Simulation summary

Sr2MgAg4Zn3 in P-4m2
functional: DFT (r2SCAN)
volume: 22.4 Å³ per atom

ordered RbTa$_{0.5}$Nb$_{0.5}$O$_3$ in Fm$\bar{3}$m
functional: DFT (r2SCAN)
volume: 13.2 Å³ per atom

FeRh$_8$Pt$_2$ in C2/m
functional: DFT (r2SCAN)
volume: 13.9 Å³ per atom

La$_2$NiBeI in P$\bar{6}$m2
functional: r2SCAN+rVV10
volume: 25.4 Å³ per atom

K$_2$Cd(CO$_3$)$_2$ in R$\bar{3}$m
functional: DFT (r2SCAN)
volume: 13.3 Å³ per atom

TlCmW$_2$O$_8$ in C2/c
functional: DFT (r2SCAN)
volume: 13.9 Å³ per atom

Tm$_2$O$_2$S in P$\bar{3}$m1
functional: DFT (r2SCAN)
volume: 15.5 Å³ per atom
experimental value: volume = 15.83 Å³/atom (diffraction)

T′-Nd$_2$CuO$_4$
functional: r2SCAN+U
volume: 13.7 Å³ per atom
experimental value: volume = 13.53 Å³/atom (diffraction)

K$_2$NaAs$_2$ in C2/c
functional: r2SCAN+rVV10
volume: 30.6 Å³ per atom

Bi$_2$IrSe$_4$Cl in C2/m
functional: r2SCAN+rVV10
volume: 23.9 Å³ per atom

Sr3Zn2O4Cl2 in I4/mmm
functional: DFT (r2SCAN)
volume: 16.5 Å³ per atom

Na$_3$GeS$_3$ in P2$_1$/c
functional: DFT (r2SCAN)
volume: 22.6 Å³ per atom

Fe$_2$NbGa in P4/mmm
functional: DFT (r2SCAN)
volume: 13.6 Å³ per atom

Mg$_2$Cu$_6$P$_5$ in I4/mmm
functional: DFT (r2SCAN)
volume: 14.3 Å³ per atom

La2CuIrO6 in C2/m
functional: r2SCAN+U
volume: 12.6 Å³ per atom

Y$_2$Pd$_9$Zn in P4/mmm
functional: DFT (r2SCAN)
volume: 16.3 Å³ per atom

CsFe$_2$SnCl$_8$ in C2/m
functional: r2SCAN+U+rVV10
volume: 29.0 Å³ per atom

La5Ru2Ge in I4/mcm
functional: DFT (r2SCAN)
volume: 27.0 Å³ per atom

CaLaPd5Sb2 in P4/mmm
functional: DFT (r2SCAN)
volume: 20.7 Å³ per atom

RbMnCr$_2$O$_8$ in P$\bar{1}$
functional: r2SCAN+U
volume: 15.7 Å³ per atom

Na$_2$ThPuF$_8$ in I$\bar{4}$m2
functional: r2SCAN+U
volume: 14.9 Å³ per atom

HgIn2ThBr6 in P1, No. 1
functional: r2SCAN+rVV10
volume: 33.3 Å³ per atom

Ca$_2$Pd$_4$Zn$_3$ in Cmce
functional: DFT (r2SCAN)
volume: 17.7 Å³ per atom

SrCaPtAg in F$\bar{4}$3m
functional: DFT (r2SCAN)
volume: 24.6 Å³ per atom